Calculated properties

With GGA-PBEsol, we obtain for orthorhombic cesium lithium bismuth antimonide Cs2Li4BiSb (Pmm2) a shear modulus (Hill average) of 9.86 GPa, a Young's modulus (Hill average) of 24.55 GPa, a highest zone-centre vibration of the computed cell of 386.6 cm⁻¹, an energy of mixing from CsLi2Sb and CsLi2Bi in the Pmmn structure of 0.770 meV/atom, a Poisson's ratio (Hill average) of 0.244 and a longitudinal speed of sound in a polycrystal of 2.665 km/s. Calculations on rhombohedral silver rhodium selenide AgRhSe2 (R-3m) with MS0 yield a volume of 19.3 Å³ per atom. Calculations on Sc2ZnIn (P4/mmm) with SevenNet-l3i5 (machine-learned potential) yield a lowest optical phonon at the zone centre (negative if imaginary) of 83.19 cm⁻¹. With GGA-PBEsol, we obtain for rhombohedral magnesium gallium oxide Mg3Ga2O6 (R3m) a mean electron mass of 0.28 electron masses. In experiments on BaMgC2O6 (R-3c), the formation enthalpy is -2351 kJ/mol (298.15 K, temperature dependence of the solubility product). Calculations on rhombohedral BaMgC2O6 (R-3) with MACE-MPA-0+D3(BJ) (machine-learned potential) yield an energy of formation of -2.38 eV per atom. Calculations on orthorhombic intermetallic Sr2PdPtSn6 (Amm2) with GGA-PBEsol yield a volume of 25.7 Å³ per atom. With TPSS, we obtain for trigonal TaCr2SiC4 (P3m1) (at 4.5 GPa) a density of states within about 0.2 eV of the Fermi level of 0.291 states/eV per atom, a spin polarisation near the Fermi level of -10.83 % and a largest spin moment on one atom of 1.885 μB. Calculations on orthorhombic K3H2F (Immm) (at 1.5 GPa) with DD-PBE0 yield a calculated band gap of 7.03 eV.